| Formula | Space group | Case | Functional | Calculated smallest valence-to-conduction band gap at the same k-point [eV] | lab value |
|---|---|---|---|---|---|
| In3Al3PAs5 | P3m1 | -1.5% biaxial strain in the (0001) plane | LDA | 0.501 | - |
| KLaSn2O6 | P4/mmm | - | mBJ | 3.334 | - |
| GeSc2Se4 | - | 2D sheet, under an in-plane biaxial strain of +0.75% | HSE06 | 1.125 | - |
| Li7TaO6 | R3 | -1.5% uniaxial strain along [1-100] | HSE06@PBE | 6.631 | - |
| cubic SrSeO4 | No. 216 | - | revTPSS | 3.425 | - |
| ZrMo2O8 | P-3m1 | - | GW (G₀W₀@PBE) | 5.014 | - |
| trigonal Mo2ScCsO8 | No. 164 | uniaxial [1-100] strain of +1%, laterally clamped | HSEsol | 5.065 | - |
| 2H-SnS2 | - | uniaxial [11-20] strain of -3%, laterally clamped | PBEsol+D3(BJ) | 1.767 | unstrained SnS2 (CdI2 type (C6), P-3m1): smallest direct gap = 2.88 eV (direct transition, optical absorption) |
| hexagonal GaS | No. 186 | using the GaSe cell parameters | PBE+D4 | 0.791 | unstrained GaS (P63/mmc): smallest direct gap = 2.92 eV (modulated reflectance at room temperature) |
| trigonal Al2Ga3InN6 | No. 156 | (0001) in-plane biaxial strain of -2.25%, no out-of-plane cell relaxation | PBE | 1.063 | - |
| wurtzite ZnO | - | - | HSE03 | 2.262 | band gap = 3.35 eV (hexagonal) |
| polar orthorhombic ZrO2 | - | - | revTPSS | 4.095 | ZrO2 (monoclinic, P21/c): smallest direct gap = 5.3 eV (electron energy loss spectroscopy) |
| MgZnO2 | I41/amd | -0.5% uniaxial strain along [100] | HSE06@PBE | 4.770 | MgZnO2 (alloy, P63mc): band gap = 4.5 eV (film) |
| pyrochlore In2Ge2O7 | - | 4.5 GPa | PBEsol | 1.565 | In2Ge2O7 (C2/m) at ambient pressure: band gap = 4.43 eV |
| rhombohedral InBPAs | No. 160 | - | r2SCAN | 0.362 | - |
| Al2SeS | P-6m2 | - | PBE+D3+SOC | 2.342 | - |